Simulation summary

Q: What does PW91 give for Ba3ZrTi2O9 in Pmm2 (+3.38% shear strain between [100] and [010]) (remark: doubtful: the cell may not be fully relaxed)?
A: The theoretical minimum direct band gap is 2.450 eV.

Q: What does GGA-PBEsol give for hafnium niobium nitride (Hf5NbN6) in P-3m1 ((0001)-plane biaxial strain: +1%)?
A: The near-Fermi-level density of states (DOS, window half-width ≈ 0.4 eV) is 0.322 states/eV per atom.

Q: What does DFT-LDA give for w-BN in P63mc?
A: The cell volume per atom is 5.8 Å³ per atom.
As measured, BN (F-43m) has a volume of 5.91 Å³/atom (diffraction).

Task: estimate the PBE+D3(BJ) result for magnesium cadmium sulfide (MgCdS2) in R-3m (at 4 GPa).
Answer: cell volume per atom 17.7 Å³ per atom

Q: What does GGA-PBEsol give for ThCo3 in R-3m?
A: The near-Fermi-level density of states (DOS, window half-width ≈ 0.4 eV) is 1.449 states/eV per atom, the degree of spin polarisation around EF is -13.01 % and the maximum local spin moment is 0.555 Bohr magnetons.

Q: What does GGA-PBE give for fluorite-type SnO2 in Fm-3m?
A: The cell volume per atom is 11.2 Å³ per atom.
Experimentally, SnO2 (P42/mnm) has a volume of 11.91 Å³/atom (diffraction).

Q: What does PET-MAD-S 1.6 (machine-learned potential) give for Mo3Ag in P2/m?
A: The bulk modulus K is 197 GPa.

Task: estimate the GGA-PBE result for lanthanum yttrium scandium oxide (La2YScO6) in P3m1.
Answer: theoretical minimum direct band gap 3.628 eV

Q: What does revTPSS give for Cl2 Cu1 F1 V1 in C2/m (at 1.5 GPa)?
A: The theoretical E_gap is 0.70 eV.

Task: estimate the RPBE result for fluorite CdF2 in Fm-3m.
Answer: cell volume per atom 14.5 Å³ per atom
Measurements on CdF2 (Fm-3m) find a volume of 13.03 Å³/atom (diffraction).

Task: estimate the GGA-PBEsol result for manganese cobalt boride (MnCoB2) in Pmn2_1 (+1% [100] uniaxial strain, lateral dimensions fixed).
Answer: net magnetization 0.47 μ_B/atom
In experiments on unstrained Co0.5Mn0.5B (alloy, Pnma), the saturation moment per atom is 0.4245 μB (VSM).

Q: What does PET-OMAD-S+D3(BJ) (machine-learned potential) give for gallium aluminum antimonide (Ga2AlSb3) in P3m1?
A: The cell volume per atom is 27.7 Å³ per atom.

Task: estimate the GGA-PBE result for the Ca-Mn-Zn-Ga compound Ca2MnZn2Ga9 in C222.
Answer: lattice parameter a 5.043 Å, lattice constant b 10.18 Å and unit cell dimension c 10.28 Å

Q: What does GGA-PBEsol give for bismuth scandium gallium nitride (BiSc2GaN4) in C2/m?
A: The cell volume per atom is 12.2 Å³ per atom.

Q: What does r²SCAN give for NiVF5 in C2/c?
A: The maximum local spin moment is 1.890 Bohr magnetons.

Q: What does GGA-PBE give for Ni?
A: The net magnetization is 0.63 μ_B/atom.
When it is measured, the saturation moment per atom is 0.6 μB (bulk).

Q: What does PBE0 give for tantalum titanium vanadium oxide (TaTi2VO8) in Cm?
A: The maximum local spin moment is 1.817 Bohr magnetons.

Q: What does GGA-PBE give for mercury cadmium sulfide (HgCdS2) in Cm (fixed HgZnS2 cell)?
A: The mean nearest-neighbour distance is 2.467 Å and the mean Cd-site bond distance (CN = 4) is 2.474 Å.

Task: estimate the LDA+SOC result for simple cubic Sb (remark: doubtful).
Answer: near-Fermi-level density of states (DOS, window half-width ≈ 0.2 eV) 0.520 states/eV per atom

Task: estimate the GGA-PBE result for BiSbO2Te2 in Cmmm (on the lattice of BiSbO2Se2).
Answer: mean nearest-neighbour distance 2.387 Å and first-shell ⟨d⟩ at the Te site 2.796 Å

Task: estimate the r²SCAN result for jadeite (NaAlSi2O6) in C2/c (-0.75% biaxial strain in the (001) plane).
Answer: lattice parameter a 9.357 Å, lattice constant b 8.492 Å, unit cell dimension c 5.238 Å, density ρ 3.378 g cm⁻³, mean nearest-neighbour distance 1.708 Å and shortest Si–neighbor distance in the first coordination shell 1.593 Å
In experiments on NaAlSi2O6 (C2/c), a = 9.428, b = 8.565, c = 5.226 Å (single crystal, single-crystal X-ray diffraction, on the paper's own axes). In experiments on unstrained NaAlSi2O6 (jadeite, C2/c), the density is 3.315 g/cm³ (293 K).

Q: What does GGA-PBEsol give for hafnium titanium nitride (HfTi7N8) in P2/m ((100)-plane biaxial strain: -0.5%)?
A: The maximum first-shell bond length around titanium is 2.166 Å and the strain perpendicular to the (100) plane is 0.305 %.

Task: estimate the GGA-PBEsol result for lead tin oxide (PbSnO3) in Pca2_1.
Answer: density ρ 8.400 g cm⁻³, mean nearest-neighbour distance 2.092 Å, lattice parameter a 5.232 Å, lattice constant b 10.55 Å, unit cell dimension c 5.356 Å and mean Pb-site bond distance (CN = 5) 2.545 Å
When PbSnO3 (phase not stated) is measured, the density is 8.1 g/cm³.

Task: estimate the GGA-PBEsol result for wurtzite SiGe.
Answer: cell volume per atom 21.4 Å³ per atom

Q: What does GGA-PBEsol give for barium zirconium lead oxide (Ba2ZrPbO6) in P4/mmm ((001)-plane biaxial strain: +1.2%)?
A: The lowest optical phonon frequency at Γ (imaginary shown as negative) is 58.81 cm^-1.

Q: What does HSE give for a 2D form of S1 Se1 Sn1 (biaxial strain ε∥ = +1%)?
A: The theoretical minimum direct band gap is 2.197 eV.

Q: What does SevenNet-l3i5 (machine-learned potential) give for Ge1 Pd2 Pt2 Si1 in Pmmm?
A: The ΔEf is -0.59 eV/atom.

Q: What does GGA-PBEsol give for hafnium tantalum carbide (HfTa2C3) in P-3m1?
A: The ΔEf is -0.82 eV/atom.

Task: estimate the optB88-vdW result for hafnium tungsten titanium oxide (Hf2WTiO8) in Cmm2 (-1.2% axial strain in the [001] direction).
Answer: net magnetization 0.16 μ_B/atom

Task: estimate the GGA-PBEsol result for Cd3 Se1 Te2 in P-3m1.
Answer: near-Fermi-level density of states (DOS, window half-width ≈ 0.2 eV) 0.351 states/eV per atom

Task: estimate the r²SCAN result for gallium aluminum nitride (GaAl3N4) in Cc.
Answer: energy difference ΔE with respect to the Pm ordered configuration -0.433 meV atom⁻¹

Q: What does GGA-PBE give for thulium cobalt antimonide (Tm6Co6Sb17) in I-43m?
A: The cell volume per atom is 23.7 Å³ per atom.